Computed values

DFT-PBE predicts that Ca2SbPO6 (Fm-3m, No. 225) has a reciprocal of the direction-averaged inverse hole effective mass of 0.808 m_e.

r²SCAN+D3(BJ) predicts that ordered GaTe0.25Se0.25S0.5 (P3m1, No. 156) has a theoretical smallest direct gap of 0.819 eV.

MACE-MPA-0 (machine-learned potential) gives La2RuAl8 (P4/mmm, No. 123) a V/N of 20.4 Å^3/atom.

rev-vdW-DF2 predicts that ordered In0.5Ga0.5Se (P63mc, No. 186) ((0001) in-plane biaxial strain of -0.5%) has an energy relative to the unstrained structure of 0.440 meV atom⁻¹ and a ⟨σ_∥⟩ (tension positive) of -0.450 GPa.

DFT-PBEsol gives Pd3Ni3GeSi2 (P-6, No. 174) (at 8 GPa) a theoretical bandgap of 0.00 eV.

PET-OMat-S (machine-learned potential) gives ordered Sn0.25Ge0.125Si0.625 (R3m, No. 160) a softest optical mode frequency at q = 0 (negative if unstable) of 33.27 cm-1.

optB88-vdW predicts that HfTiTe4 (P-3m1) (remark: doubtful: it includes the strain energy of another functional's geometry) has a formation energy of -0.77 eV atom⁻¹.

HSE06@PBE gives BiPF10 (P-1, No. 2) ((010) in-plane biaxial strain of +3%) a theoretical bandgap of 3.93 eV.

HSE06@PBE gives silica (Pnma, No. 62) (at 8 GPa) a theoretical smallest direct gap of 8.111 eV. When SiO2 (P42/mnm) at ambient pressure is measured, the optical gap is 8.75 eV (single crystal, 290 K, optical absorption threshold).

DFT-PBEsol predicts that Ga7P4Sb3 (Cm, No. 8) (Cm-ordered, unlike-pair fraction 52%) (remark: doubtful: it includes the strain energy of another functional's geometry) has a formation energy of -0.22 eV atom⁻¹.

DFT-PBEsol predicts that ordered Ba0.5Ca0.5ZrO3 (Pmm2, No. 25) has an ε(0) of 37.2.

PET-OMat-S+D3(BJ) (machine-learned potential) predicts that In2AlSbAs2 (P3m1) (+1.6% biaxial strain in the (0001) plane) has an energy relative to the unstrained structure of 4.357 meV atom⁻¹ and a ⟨σ_∥⟩ (tension positive) of 1.479 GPa.

WC predicts that a sheet of MoSSe (+3% biaxial strain in its plane) (remark: without LO-TO splitting) has a highest Γ-point phonon frequency of 426 cm-1.

revPBE predicts that Co2Ni2SiGe (Pm) (+1.5% uniaxial strain along [001]) has a mean density of states in a window of roughly ±0.4 eV centred on E_F of 0.752 states/eV per atom.

DFT-PBE gives hexagonal tungsten(VI) oxide (P6/mmm, No. 191) an arithmetic mean of the Voigt and Reuss shear moduli of 112.5 GPa, an isotropic Young's modulus in the Voigt–Reuss–Hill (VRH) scheme of 278.5 GPa, an elastic stiffness coefficient c11 of 372.1 GPa, an elastic stiffness coefficient c12 of 86.89 GPa and an elastic stiffness coefficient c13 of 31.16 GPa.

DFT-PBE gives rock-salt cesium iodide a theoretical smallest direct gap of 4.056 eV. In experiments on CsI (Pm-3m), the band gap is 6.2 eV.